PBE predicts that a TiZrN(010) slab [Cmmm] (7.7 Å slab) has a mean distance to the nearest neighbour of 2.138 Å, a distance between the film's outermost nuclei of 6.647 Å and a shortest distance between two atoms of 2.100 Å.
vdW-DF-cx predicts that P substituting for O (site 2 of 2) in HfTiSi2O8 [I-4m2] (1 in 24) has a computed widest gap near the Fermi level of 0.944 eV and a computed gap between filled and empty levels of 0.381 eV.
SevenNet-l3i5+D3(BJ) (machine-learned potential) gives YOI [P4/nmm] a volume of 23.4 Å³ per atom.
Experimentally, bulk BeSe (zincblende, F-43m) has a smallest direct gap of 5.5 eV (direct gap at zone centre). HSE03 gives the (11-20) surface of wurtzite BeSe [P63mc] (3.7 Å film) a computed smallest direct gap of 4.617 eV.
MACE-MPA-0 (machine-learned potential) predicts that a wurtzite-derived ZnSiN₂(010) slab (15.6 Å slab) has a surface energy of 2.05 J/m².
PBE gives F substituting for O (next to 2 Zr) in Ba2HfZrO6 [P4/mmm] (1 in 18) (remark: doubtful) a net spin moment of the cell of 0.221 μB and a largest spin moment on one atom of 0.043 μB.
PBEsol predicts that a GaPt(110) slab [P2₁3] (10.4 Å slab) has a mean distance to the nearest neighbour of 2.522 Å, a distance between the film's outermost nuclei of 9.744 Å and a shortest distance between two atoms of 2.489 Å.
r2SCAN gives a neutral vacancy on the tin sublattice (V_Sn) (site 2 of 2) in SnGe₂ [P3m1] (24-site supercell, μ_Sn at the Sn-rich limit) a formation energy of 2.09 eV.
PBE predicts that a Sc₂AlN₃(001) slab [Immm] (13.9 Å slab) has an electron affinity of 2.71 eV.
r2SCAN predicts that a monoclinic TaBiBa₂O₆(010) slab (6.1 Å slab) has an electron affinity of 2.08 eV.
r2SCAN+SOC gives NbTaN₂ [Imm2] (remark: doubtful: it includes the strain energy of another functional's geometry) a formation energy of -1.33 eV per atom.
revPBE predicts that a Fe₂SrO₃(100) slab [Cmmm] (3.8 Å slab) has a density of states within about 0.2 eV of the Fermi level of 0.525 states/eV per atom, a spin polarisation near the Fermi level of -98.23 % and a largest spin moment on one atom of 3.531 μB.
PBEsol gives a neutral vacancy on the platinum sublattice (V_Pt) (site 2 of 2) in Pt₂SrBaSb₆ [C2] (30-atom simulation cell) a density of states within about 0.4 eV of the Fermi level of 0.438 states/eV per atom.
HSE06@PBE predicts that a sheet of MoSSe [Cm] (5 layers) (remark: doubtful) has an electron affinity of 4.01 eV.
PBEsol gives a neutral vacancy on the arsenic sublattice (V_As) in GaAs [I4̄m2] (-3% biaxial strain in the (001) plane, 32-atom supercell) a mean outward shift of the defect site's first shell of neighbours of -0.437 Å and a largest shift of a host atom of 0.600 Å.
PBE predicts that V substituting for Ta in TaSe2 [P63/mmc] (1 in 8) (remark: doubtful: it includes the strain energy of another functional's geometry) has a substitution energy of 0.34 eV.
SevenNet-l3i5 (machine-learned potential) predicts that Cr5Te3S5 [Cm] has a formation energy of -0.49 eV per atom.
Experimentally, CdTe (P63mc) has a band gap of 1.47 eV (film, UV-Vis absorption). HSE06@PBE gives the (11-20) surface of wurtzite CdTe [P63mc] (11.7 Å film) a computed smallest direct gap of 2.033 eV.
r2SCAN predicts that the (010) surface of InAl3As4 [Cm] (8.2 Å film) has a computed band gap of 1.93 eV.
PBE predicts that a chlorine dopant on a sulfur site (Cl_S) in AlCuSSe [Cm] ((112̄0) biaxial strain ε_∥ = -2.25% (ordered-cell indexing), 11.1% Cl) has a lattice constant a of 6.573 Å, a lattice constant b of 4.031 Å, a lattice constant c of 6.650 Å, a mean distance from the doped site to its 4 nearest neighbours of 2.692 Å and a change in volume per atom of 2.421 %.
PBE gives a SnSiO₄(100) slab [P4̄2₁m] (6.7 Å slab) an electron affinity of 5.62 eV.
AM05 gives a neutral Te-on-Ti antisite in a sheet of TiSTe (under +3% of biaxial strain in its plane, 36-atom cell) (remark: doubtful) an ionization energy of 4.81 eV.
MACE-MPA-0+D3(BJ) (machine-learned potential) gives orthorhombic MgLiN a formation energy of -0.83 eV per atom.
PBEsol gives Ti substituting for Mn (site 1 of 2) in Mn3Co3Sn2 [Amm2] (16.7% Ti) a density of states within about 0.4 eV of the Fermi level of 1.081 states/eV per atom, a spin polarisation near the Fermi level of -35.35 %, a net spin moment of the cell of 20.27 μB and a largest spin moment on one atom of 2.759 μB.